Zr2Ti3 (R-3m) by PBEsol → a 4.682 Å, cell length c 14.73 Å, mass density 5.809 g cm⁻³, mean nearest-neighbour (NN) spacing 2.763 Å
NbSe$_{2}$ (P-3m1), constrained to the NbS$_{2}$ lattice by rev-vdW-DF2 → DOS within ~0.2 eV of E$_{F}$ 0.513 states/eV per atom, ⟨v$_{F}$⟩ 5.562 10⁵ m/s, arithmetic mean of the Voigt and Reuss shear moduli 58.57 GPa, polycrystalline Young's modulus (Hill) 146.7 GPa, single-crystal elastic constant C11 203.5 GPa, single-crystal elastic constant C12 54.13 GPa
InCdAlO$_{4}$ (R3m) by PBEsol → enthalpy of formation -2.0 eV/atom
Cs2AuMnCl6 (P-3m1), at 2 GPa by RPBE → DOS within ~0.2 eV of E$_{F}$ 0.415 states/eV per atom, spin polarization near the Fermi level 86.21 %, largest atomic spin magnetic moment 4.116 Bohr magnetons
Hg$_{6}$S$_{3}$Te$_{2}$Se (P31m) by PET-OMAD-S (machine-learned potential) → mean atomic volume 29 Å^3/atom
V3RuCo2Si3 (Imm2), +2.4% biaxial strain in the (001) plane by PBEsol → mean atomic volume 14 Å^3/atom
Zn$_{2}$Sc$_{2}$CP$_{2}$ (P-6m2) by r2SCAN → density of states at the Fermi energy 0.141 states/eV per atom
L12 PdCu3 (Pm-3m) by r²SCAN+rVV10 → DOS within ~0.2 eV of E$_{F}$ 0.358 states/eV per atom
HfO$_{2}$ (Pca2$_{1}$) by LDA → mean atomic volume 11 Å^3/atom [expt.: HfO2 (P21/c): volume 11.53 Å³/atom (diffraction)]
Si$_{5}$C$_{3}$Ge$_{2}$ (R3m), at a pressure of 10 GPa by PBEsol → computed VBM–CBM gap 0.0 eV
MgCdZn2S4 (P3m1) by PBE → effective mass of electrons 0.18 mₑ
Li$_{2}$FCl (P4/mmm) by HSE06@PBE → computed smallest direct gap 7.871 eV
ordered HgS$_{0.5}$Te$_{0.5}$ (R3m), -0.75% uniaxial deformation along [11-20] by LDA → DOS within ~0.2 eV of E$_{F}$ 0.074 states/eV per atom, strain energy E$_{s}$ 0.231 meV atom⁻¹, uniaxial stress (tension positive) -0.291 GPa
PdPtCo2O4 (C2/m), +3% biaxial strain in the (100) plane, other dimensions held by PBEsol → DOS within ~0.2 eV of E$_{F}$ 0.217 states/eV per atom, average in-plane stress (σ$_{xx}$ + σ$_{yy}$)/2 (tensile > 0) 13.05 GPa
Ga$_{3}$InTeSe$_{3}$ (P3m1) by PET-OMat-S+D3(BJ) (machine-learned potential) → mean atomic volume 27 Å^3/atom
defect chalcopyrite Ga$_{2}$ZnSe$_{4}$, (001)-plane biaxial strain: +1% by PET-OMat-S (machine-learned potential) → mean atomic volume 25 Å^3/atom